{"formula": "ordered Hf0.5Zr0.5O2", "sg": "P-4m2", "xc": "rev-vdW-DF2", "mean atomic volume [Å³/atom]": 11.2}
{"formula": "CuCr2O4 (cupric chromite)", "sg": "Imma", "xc": "PET-OMat-S (machine-learned potential)", "remark": "doubtful", "mean atomic volume [Å³/atom]": 10.8, "experimental value": "CuCr2O4 (I41/amd): volume 10.10 Å³/atom (293 K, diffraction)"}
{"formula": "TaVSe5", "sg": "I4mm", "xc": "GGA-PBE", "mean atomic volume [Å³/atom]": 37.8}
{"formula": "Sr3MgNb2O9", "sg": "P-3m1", "xc": "GGA-PBE", "mean atomic volume [Å³/atom]": 13.2}